HSE06 run on HfIrGa5 (space group P4/mmm) (remark: doubtful: it includes the strain energy of another functional's geometry) finished: formation energy = -0.50 eV/atom
HSE06 run on Rh4Cu2B3 (space group Amm2), neutral Rh-site vacancy (VRh) (site 2 of 4), 36-atom cell, from the pure elements (remark: doubtful: it includes the strain energy of another functional's geometry) finished: formation energy = 2.95 eV
r²SCAN run on HgZn4Te5 (space group R3m), (11-20) face, 4.4 Å film finished: mean nearest-neighbour distance = 2.591 Å, film thickness (nucleus to nucleus) = 3.057 Å, separation of the closest pair of atoms = 2.566 Å
vdW-DF2 run on Ca3Ag3As2Sb (space group P-62m), (10-10) surface, 6.2 Å film (remark: doubtful: it includes the strain energy of another functional's geometry) finished: specific surface energy = 0.79 J/m^2
PBEsol run on La2WN4 (space group Fddd), (001) face, 13.1 Å film finished: ionisation energy = 5.06 eV
r²SCAN run on Ti2NbAl5 (space group I4/mmm), (100) face, 9.8 Å film finished: density of electronic states g(E) within roughly 0.2 eV on either side of the Fermi level = 0.588 states/eV per atom
r²SCAN run on Sr2MnTeO6 (space group I4/m), (100) face, 8.4 Å film (remark: not the ground state) finished: magnetic moment per atom = 0.37 μ_B/atom
r²SCAN run on PtNi2Cu3Al6 (space group P4mm), neutral Al-site vacancy (VAl) (site 1 of 6), 48-atom cell finished: density of electronic states g(E) within roughly 0.4 eV on either side of the Fermi level = 0.288 states/eV per atom
rev-vdW-DF2 run on montroydite (mercury(II) oxide) finished: atomic volume = 16.7 Å³ per atom [expt.: volume = 16.07 Å³/atom (diffraction)]
PBEsol run on Ti2CrIr (space group Fm-3m) finished: density of electronic states g(E) within roughly 0.2 eV on either side of the Fermi level = 0.841 states/eV per atom, avg. Fermi velocity vF = 3.339 10⁵ m/s, spin polarisation near the Fermi level = -38.39 %, largest on-site spin moment = 0.761 μB
rev-vdW-DF2 run on BaMgAg (space group Pnma), (001) face, 17.9 Å film (remark: doubtful: it includes the strain energy of another functional's geometry) finished: specific surface energy = 0.62 J/m^2
PBEsol run on La4ZnAl2 (space group R-3m), (10-11) face, 8.9 Å film finished: WF = 3.05 eV
HSE06+D3(BJ) run on In2Ga2SSe3 (space group P1), Bi replacing S (BiS) (site 2 of 2), 1 in 4 finished: computed largest gap near EF = 0.761 eV, computed energy gap between occupied and unoccupied states = 0.000 eV
r²SCAN run on AuZn (space group P213), (001) face, 7.5 Å film finished: WF = 4.70 eV
HSE06 run on In6Ga2PtO8 (space group Fm-3m), Zn replacing Ga (ZnGa), 1 in 4 finished: computed largest gap near EF = 1.345 eV, computed energy gap between occupied and unoccupied states = 0.000 eV, total magnetic moment per cell = 1 μB, largest on-site spin moment = 0.042 μB
LDA run on Al3B2As5 (space group I-4m2), (100) face, 3.7 Å film finished: CBM depth below vacuum = 3.82 eV